Simulation summary

YInN$_{2}$ (P4/mmm, No. 123) by DFT (PBE) -> DOS at the Fermi level 0.013 states/eV per atom
Ga2NP (Pmn21) by DFT (PBEsol) -> enthalpy of formation -0.30 eV/atom
AlB2N2P (Cm), neutral N vacancy (next to 2 B), 36-atom cell, from the pure elements by r2SCAN+D3(BJ) -> E$_{f}$ 3.39 eV
Sc$_{2}$PBr$_{3}$ (P4/mmm, No. 123) by DFT-LDA -> density of states within about 0.4 eV of the Fermi energy 0.334 states/eV per atom
Ti$_{3}$CN$_{2}$ (Immm, No. 71), (0 0 1) surface, 4.5-Å-thick slab by DFT (PBE) -> workfunction 3.18 eV
Na3Li3Sb2 (P3m1), (11-20) surface, 10.1 Å film by HSE06@PBE -> E$_{vac}$ − E$_{CBM}$ 2.46 eV
NiSiAs (F$\bar{4}$3m, No. 216) by revPBE -> density of states within about 0.2 eV of the Fermi energy 0.521 states/eV per atom, avg. Fermi velocity v$_{F}$ 6.288 10⁵ m/s
ordered In$_{0.5}$Ga$_{0.5}$Se, 2D sheet by revPBE+D3(BJ) (remark: doubtful) -> E$_{vac}$ − E$_{CBM}$ 4.03 eV
LiZnP (F$\bar{4}$3m, No. 216) by WC -> computed E$_{g}$ 1.24 eV; vs experiment: band gap 2.12 eV (95 K)
ZrWAlC (P$\bar{6}$m2, No. 187), Nb substituting for Zr, 1-in-8 replacement by r2SCAN meta-GGA -> density of states within about 0.4 eV of the Fermi energy 0.469 states/eV per atom
Mn$_{3}$Ge (Pm$\bar{3}$m, No. 221), (1 1 1) surface, 8.3-Å-thick slab by DFT (PBEsol) -> maximum spin magnetic moment on a single atom 2.121 μ_B
ordered ZnS$_{0.5}$Se$_{0.5}$ (R3m, No. 160), (11$\bar{2}$0) surface, 5.8-Å-thick slab by DFT (PBEsol) -> VBM depth below vacuum 5.82 eV
ordered CuGaSe$_{0.5}$S$_{1.5}$ (I4/mmm, No. 139) by r2SCAN meta-GGA (remark: doubtful: the cell and its end members may not have kept one structure) -> mixing energy relative to CuGaSe$_{2}$ and CuGaS$_{2}$ in the P4/mmm structure 21.12 meV per atom
rock-salt NaBr (Fm-3m) by DFT (PBE) -> Hill-averaged Poisson ratio 0.258, polycrystalline longitudinal sound velocity 3.315 km/s, v$_{t}$ (polycrystal) 1.892 km/s, Debye temperature from elastic wave velocities 207.4 K; vs experiment: Poisson's ratio 0.27 (single crystal, 300 K, isotropic average of handbook single-crystal elastic constants), longitudinal speed of sound 3.28 km/s (at 298 K), transverse speed of sound 1.885 km/s (298 K), Debye temperature 225 K (from elastic constants at 4.2 K)
Y2Sc4AlInN8 (Fmmm) by MACE-MPA-0 (machine-learned potential) -> VRH shear modulus G 118.8 GPa, VRH Young's modulus 292.7 GPa, frequency of the highest optical mode at Γ in the computed cell 609.2 cm-1, mixing energy relative to YSc$_{2}$AlN$_{4}$ and YSc$_{2}$InN$_{4}$ in the Pmmm structure -2.356 meV per atom
Ti$_{2}$CoCuSb$_{2}$ (R3m, No. 160), (11$\bar{2}$0) surface, 4.2-Å-thick slab by revPBE -> workfunction 4.06 eV